HSE06 hybrid DFT predicts that Cs3K2InCl6 (C2/m) has a theoretical E_g of 4.1 eV.
r2SCAN meta-GGA gives Sr2AuZn (P2_1/m) a theoretical E_g of 0.0 eV.
r2SCAN meta-GGA predicts that La2NiPdN (P4/mmm) has a theoretical E_g of 0.0 eV.
GW (G0W0 from r2SCAN) predicts that Be2PN3 (Cmc21) has a theoretical E_g of 7.2 eV.
HSE06 hybrid DFT predicts that Sr2Pd3Ge (R-3m) has a theoretical E_g of 0.0 eV.
HSE06 hybrid DFT gives Sm(IO3)3 (P2_1/c) (remark: 4f levels left out) a theoretical E_g of 5.0 eV.
HSE06 hybrid DFT predicts that CrFe3Ni6 (P2_1/m) has a theoretical E_g of 0.0 eV.
HSE06 hybrid DFT gives RbAg(HF2)2 (I222) a theoretical E_g of 4.7 eV.
r2SCAN meta-GGA gives TiGa6 (P6_3/mmc) a theoretical E_g of 0.0 eV.
HSE06 hybrid DFT predicts that Li3TmSc2Se6 (C2/m) (remark: 4f levels left out) has a theoretical E_g of 2.2 eV.
r2SCAN+rVV10 predicts that Rb2InGaBr6 (Fm-3m) has a theoretical E_g of 0.9 eV.
HSE06 hybrid DFT predicts that Nb3CSe3 (P2_1/m) has a theoretical E_g of 0.0 eV.
HSE06 hybrid DFT predicts that LaWN3 (R3m) has a theoretical E_g of 1.5 eV. As measured, LaWN3 (R3c) has a band gap of 1.2 eV (powder).
HSE06 hybrid DFT predicts that CaVSi2O7 (C2) has a theoretical E_g of 3.1 eV.
r2SCAN meta-GGA predicts that Ti3Ni2Pd3 (Immm) has a theoretical E_g of 0.0 eV.
r2SCAN meta-GGA predicts that ZrNi2B2 (Cmc2_1) has a theoretical E_g of 0.0 eV.